Computed values

| crystal | symmetry | case | theory | atomic volume [Å^3/atom] | observed |
|---|---|---|---|---|---|
| cubic CsGeCl₃ | - | - | rev-vdW-DF2 | 29.7 | - |
| cubic Sn₄SeS₃ | Pm3̄m, no. 221 | - | GGA-PBE | 25.8 | - |
| cubic diamond (C) | - | at 6 GPa | Tersoff (force field) | 5.6 | C (Fd-3m) at ambient pressure: volume = 5.67 Å³/atom (303 K, diffraction) |
| rhombohedral CdZn₄S₅ (cadmium zinc sulfide) | R3m, no. 160 | - | GGA-PBEsol | 20.3 | - |
| aktashite (Cu₆Hg₃As₄S₁₂) | - | ε_[0001] = +1.5%, uniaxial | PET-MAD-S 1.6 (machine-learned potential) | 20.6 | unstrained Cu6Hg3As4S12 (R3): volume = 20.31 Å³/atom (diffraction) |
| orthorhombic InBAsSb | Pmm2, no. 25 | - | AM05 | 23.2 | - |
| trigonal SnSi₅ (tin silicide) | P3m1, no. 156 | - | WC | 22.3 | - |
| rhombohedral CdCrTe₂ (cadmium chromium telluride) | R3m, no. 160 | - | GGA-PBEsol | 31.4 | - |
| InGa3AlSb5 | R3m | +1% biaxial strain in the (0001) plane | revTPSS | 30.6 | - |
| trigonal P₆TeSe₅ | P3m1, no. 156 | - | PBE+D3(BJ) | 19.9 | - |
| Sr2AlBiO6 | Fm-3m | - | PET-OMat-S (machine-learned potential) | 13.1 | - |
| tetragonal HfTiN₂ (hafnium titanium nitride) | P4/mmm, no. 123 | - | GGA-PBE | 10.8 | - |